We ran HSE06 on Cu2HgGeS2Se2 (No. 42) and found that its calculated widest band gap in the vicinity of the Fermi level is 0.899 eV and its calculated electronic gap between occupied and empty levels is 0.899 eV. We ran HSE06 on the Bi_{P} defect in CdSnPAs (No. 1) (1 of 10 replaced) and found that its calculated widest band gap in the vicinity of the Fermi level is 0.619 eV and its calculated electronic gap between occupied and empty levels is 0.619 eV. When a neutral Ag-on-Hf antisite in AgInHfS4 (Imma) (56-atom cell) is calculated with r2SCAN, the calculated widest band gap in the vicinity of the Fermi level is 0.812 eV and the calculated electronic gap between occupied and empty levels is 0.086 eV. We ran evGW0@r2SCAN on Ba substituting for Ca in CaF2 (Pnma) (12.5% Ba) and found that its calculated widest band gap in the vicinity of the Fermi level is 11.31 eV and its calculated electronic gap between occupied and empty levels is 11.31 eV. In experiments on undoped CaF2 (fluorite, Fm-3m), the band gap is 12.0 eV. When the neutral He_{i} defect in ordered AlTa0.5Nb0.5O4 (No. 8) (36 atoms/cell) is calculated with DD-RSH-CAM, the calculated widest band gap in the vicinity of the Fermi level is 7.001 eV and the calculated electronic gap between occupied and empty levels is 7.001 eV. When InPS3Se (No. 1) is calculated with LDA, the calculated widest band gap in the vicinity of the Fermi level is 1.987 eV and the calculated electronic gap between occupied and empty levels is 1.987 eV. When the Ga_{Be} defect (site 2 of 2) in ordered BeSn0.5Si0.5As2 (No. 82) (1 of 10 replaced) is calculated with HSE06, the calculated widest band gap in the vicinity of the Fermi level is 1.296 eV and the calculated electronic gap between occupied and empty levels is 0.000 eV. When the Hf_{Ti} defect (site 5 of 5) in ordered TiPtGe0.6Si0.4 (No. 160) (doped with 6.67% hafnium) is calculated with HSE06, the calculated widest band gap in the vicinity of the Fermi level is 1.682 eV and the calculated electronic gap between occupied and empty levels is 1.682 eV. We ran PBEsol on the S_{Br} defect (site 1 of 2) in ordered AgSn0.5Ge0.5Br3 (No. 146) (1 of 18 replaced) and found that its calculated widest band gap in the vicinity of the Fermi level is 1.508 eV and its calculated electronic gap between occupied and empty levels is 0.000 eV. We ran HISS on Pb substituting for Sn in ZnAl2SnO6 (R3) (1 in 4) and found that its calculated widest band gap in the vicinity of the Fermi level is 4.988 eV and its calculated electronic gap between occupied and empty levels is 4.988 eV. We ran r2SCAN on the neutral Cd_{i} defect in Cd4HgZnS6 (No. 156) (36 atoms/cell) and found that its calculated widest band gap in the vicinity of the Fermi level is 0.929 eV and its calculated electronic gap between occupied and empty levels is 0.929 eV. We ran DSH on KBa2O6I (No. 148) and found that its calculated widest band gap in the vicinity of the Fermi level is 6.900 eV and its calculated electronic gap between occupied and empty levels is 6.900 eV. We ran DD-r2SCANH on F substituting for O (site 2 of 2) in BaNi2V2O8 (R-3) (1 in 32) and found that its calculated widest band gap in the vicinity of the Fermi level is 2.824 eV, its calculated electronic gap between occupied and empty levels is 2.824 eV, its M_tot per cell is 1 Bohr magnetons and its largest atomic spin magnetic moment is 1.748 Bohr magnetons. When the I_{Se} defect (site 1 of 7) in a sheet of ordered In0.25Ga0.75Se0.875S0.125 (1 of 14 replaced) is calculated with r2SCAN, the calculated widest band gap in the vicinity of the Fermi level is 1.525 eV and the calculated electronic gap between occupied and empty levels is 0.000 eV. We ran HSE06 on Li3As (P63/mmc) and found that its calculated widest band gap in the vicinity of the Fermi level is 1.194 eV and its calculated electronic gap between occupied and empty levels is 1.194 eV. When Cu2ZnSiS4 (Pmn21) is calculated with HSE03, the calculated widest band gap in the vicinity of the Fermi level is 2.421 eV and the calculated electronic gap between occupied and empty levels is 2.421 eV. In experiments on Cu2ZnSiS4 (Pmn21), the band gap is 3.04 eV (orthorhombic, wurtzite-derived). When ZrSn4S4Se6 (No. 156) is calculated with DD-r2SCANH, the calculated widest band gap in the vicinity of the Fermi level is 1.307 eV and the calculated electronic gap between occupied and empty levels is 1.307 eV. We ran HSE06 on the Ag_{Zn} defect (site 3 of 3) in Cd3Zn3S4Te2 (No. 156) (1 of 12 replaced) (remark: doubtful) and found that its calculated widest band gap in the vicinity of the Fermi level is 0.900 eV. When the neutral As_{In} defect (site 2 of 4) in ordered InP0.5As0.5 (No. 8) (32 atoms/cell) is calculated with mTASK, the calculated widest band gap in the vicinity of the Fermi level is 0.679 eV and the calculated electronic gap between occupied and empty levels is 0.679 eV. We ran HSEsol+SOC on the neutral Zn_{Mg} defect in ordered Mg0.25Cd0.5Zn0.25Se (No. 6) (32 atoms/cell) and found that its calculated widest band gap in the vicinity of the Fermi level is 1.767 eV and its calculated electronic gap between occupied and empty levels is 1.767 eV. When the H_{O} defect (5-fold site) in calcium metagermanate perovskite (No. 62) (doped with 8.33% hydrogen) is calculated with mBJ, the calculated widest band gap in the vicinity of the Fermi level is 3.131 eV and the calculated electronic gap between occupied and empty levels is 0.000 eV. We ran PBEsol on Ag2ZnSiO4 (No. 7) and found that its calculated widest band gap in the vicinity of the Fermi level is 0.560 eV and its calculated electronic gap between occupied and empty levels is 0.560 eV. When the K_{Sr} defect (site 3 of 3) in Sr3Sc4O9 (No. 146) (1 of 6 replaced) is calculated with PBEsol, the calculated widest band gap in the vicinity of the Fermi level is 3.408 eV and the calculated electronic gap between occupied and empty levels is 0.000 eV. We ran LDA on Cl substituting for As in cubic BAs (F-43m) (1 in 27) and found that its calculated widest band gap in the vicinity of the Fermi level is 0.405 eV and its calculated electronic gap between occupied and empty levels is 0.000 eV. As measured, undoped BAs (cubic (zinc blende), F-43m) has a band gap of 1.82 eV (single crystal, 300 K, UV-visible absorption). When the S_{N} defect (next to 4 Hf) in LaCuHf2N4 (No. 63) (1 of 16 replaced) is calculated with r2SCAN, the calculated widest band gap in the vicinity of the Fermi level is 0.370 eV and the calculated electronic gap between occupied and empty levels is 0.000 eV. When Sb substituting for O in AgNCO (P21/m) (1 in 8) is calculated with TASK, the calculated widest band gap in the vicinity of the Fermi level is 1.629 eV and the calculated electronic gap between occupied and empty levels is 0.682 eV. When the Nb_{Zn} defect (site 2 of 2) in alpha-zinc orthovanadate (1 of 6 replaced) is calculated with PBEsol0, the calculated widest band gap in the vicinity of the Fermi level is 1.670 eV, the calculated electronic gap between occupied and empty levels is 1.424 eV, the M_tot per cell is 3 Bohr magnetons and the largest atomic spin magnetic moment is 0.894 Bohr magnetons. When undoped Zn3V2O8 (Cmce) is measured, the band gap is 2.96 eV (powder, UV-vis absorption edge with integrating sphere). When Mg6NiO8 (No. 225) is calculated with HSE06 (remark: doubtful), the calculated widest band gap in the vicinity of the Fermi level is 3.196 eV. When the neutral V_{O} defect in cristobalite-type germanium dioxide (No. 92) (24 atoms/cell) is calculated with PBE0@PBE, the calculated widest band gap in the vicinity of the Fermi level is 6.011 eV and the calculated electronic gap between occupied and empty levels is 6.011 eV. Measurements on undoped GeO2 (amorphous) find an optical gap of 5.63 eV. We ran r2SCAN on the P_{Ge} defect in SnGeSi (No. 119) (1 of 10 replaced) and found that its calculated widest band gap in the vicinity of the Fermi level is 0.246 eV and its calculated electronic gap between occupied and empty levels is 0.000 eV. We ran r2SCAN on the neutral V_{Ca} defect (14-fold site) in Ca5P3H (No. 193) (36 atoms/cell) and found that its calculated widest band gap in the vicinity of the Fermi level is 1.233 eV and its calculated electronic gap between occupied and empty levels is 0.000 eV. When the Cl_{O} defect (site 3 of 6) in Ca7CuPt2O12 (No. 5) (1 of 24 replaced) is calculated with r2SCAN+D3(BJ), the calculated widest band gap in the vicinity of the Fermi level is 0.818 eV and the calculated electronic gap between occupied and empty levels is 0.489 eV.